{"compound": "hafnium trisulfide (HfS3)", "space_group": "#11", "system": "-1.5% [100] uniaxial strain", "method": "HSE06+D3", "calculated VBM–CBM gap [eV]": 1.91, "expt.": "unstrained HfS3 (P21/m): band gap 1.95 eV"}
{"compound": "cadmium sulphide (CdS)", "space_group": "#156", "method": "HISS+SOC", "calculated VBM–CBM gap [eV]": 2.57, "expt.": "CdS (phase not stated): band gap 2.42 eV (direct, bulk)"}
{"compound": "PdNi12Ag3", "space_group": "#123", "method": "DFT-PBEsol", "average DOS within approximately ±0.4 eV of the Fermi level [states/eV per atom]": 1.542, "degree of spin polarisation around EF [%]": -54.15, "G_VRH [GPa]": 83.42, "VRH-averaged elastic modulus E [GPa]": 219.5, "elastic stiffness c11 [GPa]": 266.4, "elastic stiffness c12 [GPa]": 164.1}
{"compound": "Pb3SnSe3Te", "space_group": "Amm2", "system": "-1% biaxial strain in the (001) plane", "method": "PET-MAD-S 1.6 (machine-learned potential)", "strain energy [meV/atom]": 1.500, "avg. in-plane stress (+ = tension) [GPa]": -0.794}
{"compound": "MgCr3VTe8", "space_group": "#160", "method": "DFT-HSE06", "maximum spin magnetic moment on a single atom [μB]": 3.337}
{"compound": "Mo2Cr2C3", "space_group": "#12", "system": "-0.75% [010] uniaxial strain", "method": "DFT-r2SCAN", "volume per atom [Å³ per atom]": 10.5}
{"compound": "Ca5PdAu4", "space_group": "#123", "method": "PET-OMAD-S (machine-learned potential)", "volume per atom [Å³ per atom]": 22.4}
{"compound": "Sr2YO3", "space_group": "P-3m1", "system": "P3m1 order with 17% unlike pairs", "method": "DFT-PBEsol", "formation energy from the elements [eV atom⁻¹]": -2.84}